First-principles data

According to PBE0, hexagonal Laves phase LaOs2 has a spin moment at the Os site of 0.00 Bohr magnetons.
According to rev-vdW-DF2, β-pyrochlore CsOs2O6 has a spin moment at the Os site of 0.00 Bohr magnetons.
At the r2SCAN+D3 level, RbOs2O6 (space group Fd-3m) shows a spin moment at the Os site of 0.65 Bohr magnetons.
According to LAK, the lithium calcium osmium oxide LiCa3OsO6 (space group R-3c) has a spin moment at the Os site of 1.43 Bohr magnetons. Experiment gives it an ordered moment of 2.2 μB (for Os, neutron powder diffraction).
According to GGA-PBE, ScOs2 (space group P63/mmc) has a spin moment at the Os site of 0.00 Bohr magnetons.
At the AM05 level, NaOsO3 (space group Pnma) shows a spin moment at the Os site of 0.57 Bohr magnetons. When it is measured, the ordered moment is 1 μB (for Os, by neutrons and x-rays).
At the PBE+D3 level, rutile-type OsO2 shows a spin moment at the Os site of 0.00 Bohr magnetons.
According to SCAN, C14 YOs2 has a spin moment at the Os site of 0.00 Bohr magnetons.
At the vdW-DF3-opt2 level, β-pyrochlore KOs2O6 shows a spin moment at the Os site of 0.00 Bohr magnetons.